DFT results

1. PdCo5Fe6 (space group Pmmm): PBEsol volume per atom 11.4 Å³ per atom
2. In3P2As (space group C222): PET-MAD-S 1.6 (machine-learned potential) ΔEf -0.37 eV per atom
3. TiNb3Ru4 (space group Cmmm): r2SCAN+rVV10 DOS near EF (about ±0.2 eV) 0.978 states/eV per atom
4. Zn4GeSiO8 (space group I-4): PBEsol+D3 me* 0.28 mₑ
5. Al4C2TeSe (space group R3m): PET-OMAD-S (machine-learned potential) elastic stiffness c44 20.32 GPa, ν_VRH 0.284, polycrystalline longitudinal sound velocity 5.542 km s⁻¹, aggregate shear-wave velocity VS 3.046 km s⁻¹, Debye temperature from elastic constants 387.2 K
6. hexagonal BN, (0001) plane strained biaxially by -2.25%, remaining dimensions unchanged: r²SCAN (remark: doubtful) directionally averaged hole effective mass (harmonic mean) 0.949 mₑ
7. CuO (space group P4_2/mmc), (001) plane strained biaxially by -0.8%: PBE volume per atom 11.2 Å³ per atom; vs observed: unstrained CuO (C2/c): volume 10.13 Å³/atom (diffraction)
8. α-Hf: RPBE min. optical phonon freq. at Γ (imag. as negative) 81.04 1/cm